* FeGeMnRh in F-43m: hybrid DFT (HSE06) (remark: doubtful: the run may have ended in a false, metastable or unconverged electronic or spin state) total magnetic moment per atom 1.4 μ_B/atom
* F6GeK2Mn in R-3: DD-RSH-CAM total magnetic moment per atom 0.5 μ_B/atom
* B27-titanium monoboride, (010) in-plane biaxial strain of +1.2%: DFT (r2SCAN) V/N 11 Å³/atom; vs observed: unstrained TiB (Pnma): volume = 10.67 Å³/atom (diffraction)
* Be4FeGe in F-43m: RPA@r²SCAN formation energy -0.1 eV per atom
* MgGa2O4 in Pnma: DFT (r2SCAN) hole effective mass mh* harmonically averaged over directions 2.654 m_0
* Cr3RuV2 in R-3m, in the unit cell of Ta2Cr3Ru: MS0 density of states N(E) averaged over approximately EF ± 0.2 eV 1.028 states/eV per atom, spin polarization near the Fermi level 15.48 %, maximum site-projected spin moment 1.227 μ_B
* CN6O in Pnma: r²SCAN+D3(BJ) strong-absorption onset (α = 10 μm⁻¹) 4.053 eV, reflectivity at 589 nm 11.13 %, refractive index at a wavelength of 589 nm 2.002, Im(ñ) at 589 nm 0.000, refractive index at a wavelength of 193 nm 1.980, Im(ñ) at 193 nm 0.413
* Gd2NiZn3 in Pmm2: DFT-PBEsol density of states N(E) averaged over approximately EF ± 0.2 eV 0.823 states/eV per atom, spin polarization near the Fermi level 2.42 %, maximum site-projected spin moment 6.858 μ_B
* B2Ir3 in Imma, [001] axis strained uniaxially by -0.5%: BEEF-vdW density of states N(E) averaged over approximately EF ± 0.2 eV 0.366 states/eV per atom
* HfSe4W in P2/m: DFT (LDA) density of states N(E) averaged over approximately EF ± 0.2 eV 0.538 states/eV per atom
* CuGeRh2 in Fm-3m: SevenNet-0 (machine-learned potential) V/N 14 Å³/atom
* Co5Ni2PdPt2 in P4/mmm: MACE-MPA-0 (machine-learned potential) lowest q = 0 optical phonon frequency ν_opt (minus sign if imaginary) 55.88 cm-1
* HgKSe in C2/m, in the unit cell of KHgS: PBEsol+D3(BJ) calculated minimum direct band gap 1.059 eV
* HfS3Se5Zr3 in Cm, 8 GPa: r²SCAN+D3(BJ) V/N 21 Å³/atom
* rock-salt niobium monocarbide: DFT (r2SCAN) calculated electronic band gap 0.0 eV; vs observed: band gap = 0 eV (NaCl type, a metal, no gap)
* Ir7Ni2 in P-31m, in the unit cell of Co7Ni2: r²SCAN+rVV10 density of states N(E) averaged over approximately EF ± 0.2 eV 0.777 states/eV per atom
* AlGd2Rh3 in R-3m: M06-SX total magnetic moment per atom 2.4 μ_B/atom
* Co3Ge2 in P4/mmm: SevenNet-0 (machine-learned potential) formation energy -0.1 eV per atom
* Ac2H2SeTe in P-3m1: M06-SX calculated minimum direct band gap 3.027 eV
* AlIn in Pmma: GAM density of states N(E) averaged over approximately EF ± 0.4 eV 0.449 states/eV per atom
* ClCoF in P21/m, FM configuration: rev-vdW-DF2 maximum site-projected spin moment 2.531 μ_B
* Cs2F6NNa in Fm-3m, 3 GPa: SCAN+rVV10 hole effective mass mh* harmonically averaged over directions 7.010 m_0
* AuLi2S2Se2Ta in Fmm2: DFT (LDA) calculated minimum direct band gap 1.030 eV
* Pb4STe3 in P4/mmm, +2% [001] uniaxial strain, lateral dimensions fixed: GLLB-SC calculated minimum direct band gap 0.723 eV